Simulation summary

We ran r2SCAN+rVV10 on Y3Te4 (Pbam, No. 55) and found that its cell volume per atom is 33.5 Å³/atom.

When KYSiS4 (P21) is calculated with r2SCAN meta-GGA, the cell volume per atom is 24.8 Å³/atom.

We ran r2SCAN+rVV10 on NaNbO2 (P6_3/mmc, No. 194) (no spin) and found that its cell volume per atom is 10.8 Å³/atom. When NaNbO2 (P63/mmc) is measured, the volume is 11.01 Å³/atom (diffraction).

When Hf2InN (P63/mmc) is calculated with DFT-LDA, the cell volume per atom is 16.0 Å³/atom.